Computed values

According to PBEsol, tetragonal TaVIr2 (space group P4/mmm, tetragonal) (P4/mmm site ordering, fraction of unlike pairs = 100%) (remark: doubtful) has an energy difference ΔE with respect to the P4/mmm arrangement having 0% dissimilar-atom pairs of -0.247 meV per atom.
At the BLYP level, rhombohedral KCN (space group R3m, rhombohedral) (under an applied pressure of 20 GPa) (remark: doubtful) shows a mh* (harmonic average over directions) of 2.598 m0.
At the PBEsol level, trigonal Mo5W4 (space group P-3m1, trigonal) shows a theoretical band gap of 0.00 eV.
According to HISS, tetragonal NbO2 (space group I41/amd, tetragonal) has a polycrystalline shear wave velocity of 4.341 km/s and a Debye characteristic temperature from elastic data of 637.4 K. Measurements on NbO2 (I41/a) find a Debye temperature of 597 K (from elastic constants, from low-temperature ultrasonic elastic constants). Measurements on NbO2 (tetragonal, I41/a) find a transverse speed of sound of 4.041 km/s (296 K, Hill average from single-crystal constants, ultrasonic pulse).
At the PET-OMat-S (machine-learned potential) level, orthorhombic PtSeO4 (space group Cmcm, orthorhombic) (under an applied pressure of 7.5 GPa) shows a volume of 11.5 Å³ per atom.
At the PBEsol level, orthorhombic ZrW3Si2 (space group Fmm2, orthorhombic) (in the ZrTa3Si2 lattice) shows a theoretical band gap of 0.00 eV.
According to HSE06+D3, hexagonal Xe (space group P63/mmc, hexagonal) (under an applied pressure of 6 GPa) has a volume of 39.5 Å³ per atom.
At the r2SCAN level, tetragonal GdMnRuGe2 (space group I-4m2, tetragonal) (+2% (001) biaxial strain) shows a DOS within ~0.2 eV of EF of 0.283 states/eV per atom, a spin polarization ratio near the Fermi energy of -36.08 % and a maximum spin magnetic moment on a single atom of 6.885 Bohr magnetons.
According to r2SCAN, tetragonal CuCo2Al3 (space group I4/mmm, tetragonal) (strained +4.5% in shear between [100] and [001]) has a mean nearest-neighbour (NN) spacing of 2.414 Å, a minimum first-shell distance around Al of 2.388 Å and a longest Al bond length in the first coordination shell of 2.972 Å.
At the r2SCAN level, tetragonal SrAgGe3 (space group I4mm, tetragonal) shows a formation energy from the elements of -0.28 eV/atom.
According to LDA, tetragonal FePtPdCu (space group I-4m2, tetragonal) (remark: doubtful) has a MAE per atom (> 0 for easy axis) of -0.130 meV per atom.
According to HSE06, tetragonal Pb2Hg2ZnSe5 (space group I-4m2, tetragonal) has a theoretical band gap of 1.22 eV.
According to r2SCAN, cubic PbSiO3 (space group Pm-3m, cubic) has a theoretical band gap of 2.17 eV.
At the r2SCAN+rVV10 level, ZrSSe (space group P63mc) (on the lattice of SnSSe) shows a mean nearest-neighbour (NN) spacing of 2.610 Å and a mean distance between the zirconium site and the 6 closest atoms of 2.633 Å.
According to rVV10, triclinic C8H7BrO2 (space group P-1, triclinic) (under an applied pressure of 8 GPa) (remark: doubtful) has a mh* (harmonic average over directions) of 1.840 m0.
At the rev-vdW-DF2 level, rhombohedral Ge2S3H2 (space group R-3, rhombohedral) (-0.75% (0001) biaxial strain) shows a volume of 20.3 Å³ per atom.
According to PET-OMat-S (machine-learned potential), WIrCo2 (space group Cmcm) (-0.8% biaxial strain in the (010) plane) has an elastic strain energy of 2.922 meV per atom and a ⟨σ∥⟩ (tension positive) of -4.680 GPa.
At the PET-OMat-S (machine-learned potential) level, HfMn2Ni9 (space group P4/mmm) (-0.75% uniaxial strain along [100]) shows a volume of 11.8 Å³ per atom.
According to RPA@r2SCAN, tetragonal Mg2ZrCu (space group P4/mmm, tetragonal) has a formation energy from the elements of 0.00 eV/atom.
At the r2SCAN level, CoNi2Cu2 (space group P-3m1) shows a DOS within ~0.2 eV of EF of 0.789 states/eV per atom, a spin polarization ratio near the Fermi energy of -62.93 % and a maximum spin magnetic moment on a single atom of 1.953 Bohr magnetons.
At the r2SCAN-L level, tetragonal NiIn4Ag (space group P4/mmm, tetragonal) shows a DOS within ~0.2 eV of EF of 0.423 states/eV per atom.
At the PBEsol level, rhombohedral CdBe4SSe4 (space group R3m, rhombohedral) shows a conduction-band effective mass of 0.37 m0.
According to PBEsol, EuFCl (space group P4/nmm) (-1% uniaxial strain along [001]) has a conduction-band effective mass of 0.97 m0.
At the LDA level, tetragonal Mn6SiGeC2 (space group I-42m, tetragonal) shows a DOS within ~0.2 eV of EF of 0.976 states/eV per atom, a spin polarization ratio near the Fermi energy of -8.42 % and a maximum spin magnetic moment on a single atom of 2.219 Bohr magnetons.